Formula, Symmetry, Case, expt., Theory, Result
YZr₂Al₆, "P6/mmm, No. 191", -, -, DFT (r2SCAN), calculated density 4.253 g cm⁻³; ⟨dNN⟩ 2.707 Å; a 7.728 Å; lattice parameter c 3.270 Å; average distance from the Zr site to its 14 nearest neighbors 3.075 Å
Ca3ZnAl3Ga2, P-62m, -, -, DFT (r2SCAN), calculated density 3.534 g cm⁻³; ⟨dNN⟩ 2.839 Å; a 7.145 Å; lattice parameter c 4.315 Å; average distance from the Ga site to its 9 nearest neighbors 2.955 Å
Rb₂ThPbSeS₃, "Pm, No. 6", -, -, DFT (PBEsol), calculated bandgap 1.8 eV
AlZnSn, P63mc, -, -, DFT-LDA, formation energy 0.2 eV/atom
ScRh₂Si₂, "I4/mmm, No. 139", -, -, SevenNet-0 (machine-learned potential), atomic volume 16 Å³/atom
GaNbO4, C2/m, +3% biaxial strain in the (010) plane, unstrained GaNbO4 (C2): volume = 12.59 Å³/atom (diffraction), PET-MAD-S 1.6 (machine-learned potential), atomic volume 13 Å³/atom
ordered CdSe₀.₂Te₀.₈, "R3m, No. 160", -, -, HISS, atomic volume 33 Å³/atom
MoRu, Pm-3m, -, -, hybrid DFT (HSE06), magnetic moment per atom 0.7 μB per atom
Ca₂MgSe₃, "P-3m1, No. 164", -, -, PET-OMAD-S (machine-learned potential), bulk modulus K 53 GPa
Ta3NbV2C6, P3m1, -, -, DFT (PBEsol), formation energy -0.6 eV/atom
KYS₂, "P-3m1, No. 164", -, -, DFT-LDA, calculated Eg^dir 2.705 eV
Ag₂FeSnS₄, "Fmm2, No. 42", -, -, HISS, highest spin moment of any atom 3.607 Bohr magnetons